Computed values

At the a Pourbaix diagram (r²SCAN+U, with tabulated energies of ions and oxides) level, BiMnVO5 [P-1] shows a largest share of its atoms other than O and H that dissolve or leave as gas at pH 0 from 1.23 to 1.8 V of 67 % and a volume of the solids with oxygen that it turns into where it is least stable at pH 0 from 1.23 to 1.8 V, over its own of 0.4. At the PBEsol+DMFT at 600 K, paramagnetic level, Ag2MnCl4 [P-42m] shows a largest instantaneous local moment along one axis by DMFT of 4.86 μB, a paramagnet's largest lasting local moment along one axis by DMFT of 4.8 μB and a gap of the paramagnet by DMFT of 2.8 eV. At the r²SCAN+D4 level, Au2TeSe [Cm] shows an energy of formation of -0.1 eV/atom. At the r²SCAN+rVV10 level, CoMn3Se4 [I-42m] shows a largest atomic moment of 4.21 μB, a magnetisation of 0.12 T and a lead of parallel spins over the best other order of -178 meV per magnetic atom. At the r2SCAN level, BiFeSiO5 [C2/c] shows a density of 6.52 g/cm³, an energy above competing phases of 58 meV/atom and a cohesive energy of 5.27 eV/atom. At the PBE level, CuZn2BS4 [I-42m] shows a density of 4.04 g/cm³, an energy above competing phases of 19 meV/atom and a cohesive energy of 3.59 eV/atom. At the r²SCAN+rVV10 level, lead dihydroxide [Cmc2_1] shows a volume of 12 Å³/atom. According to HSEsol, potassium palladium(II) chloride [P4/mmm] has a volume of 29 Å³/atom. As measured, it has a volume of 28.77 Å³/atom (diffraction).